Calculated properties

* Li8PbO6 (R-3): DFT-PBE electron effective mass 0.69 electron masses
* Al3As2Sb (P3m1): DFT-r2SCAN hole mass (harmonic mean over directions) 0.300 m_e
* HgZn3S2Se2 (Amm2), +2% biaxial strain in the (010) plane: WC hole mass (harmonic mean over directions) 0.194 m_e, energy relative to the unstrained cell 6.028 meV/atom, mean in-plane stress, positive in tension 2.072 GPa
* L12 Pt3Sn (Pm-3m): DFT-PBE volume 17 Å³ per atom; vs measured: volume 16.00 Å³/atom (diffraction)